First-principles data

When spinel LiTi<sub>2</sub>O<sub>4</sub> (Fd-3m) is calculated with DFT (r2SCAN), the unit-cell edge length a is 8.383 Å. Measurements on it find a = 8.391 Å (diffraction).
We ran PBE+D3(BJ) on a P-for-Se substitution (PSe) in BiAsSeTe<sub>2</sub> (R3m) (P doping level: 25%) and found that its unit-cell edge length a is 4.081 Å, its lattice parameter c is 28.59 Å, its average distance from the impurity site to the 6 nearest atoms is 2.825 Å and its lattice volume change on a per-atom basis is -2.619 %.
When tetrataenite (NiFe) is calculated with DFT-PBEsol, the unit-cell edge length a is 2.467 Å, the lattice parameter c is 3.534 Å, the density ρ is 8.841 g/cm3, the average distance from each atom to its closest neighbor is 2.467 Å and the shortest interatomic distance is 2.467 Å. In the lab, it shows a = 2.533, c = 3.582 Å (tetrataenite, tetraauricupride type, primitive tetragonal cell, Z=1). In the lab, NiFe (tetrataenite, P4/mmm) shows a density of 8.275 g/cm³ (calculated from cell).
When a Bi-for-Sn substitution (BiSn) (site 1 of 2) in HfSn<sub>2</sub>GeO<sub>8</sub> (Cmm2) (site fraction 1/4) is calculated with DFT-PBE, the unit-cell edge length a is 6.761 Å, the length of lattice vector b is 6.815 Å, the lattice parameter c is 6.407 Å, the average distance from the impurity site to the 6 nearest atoms is 2.224 Å and the lattice volume change on a per-atom basis is 3.253 %.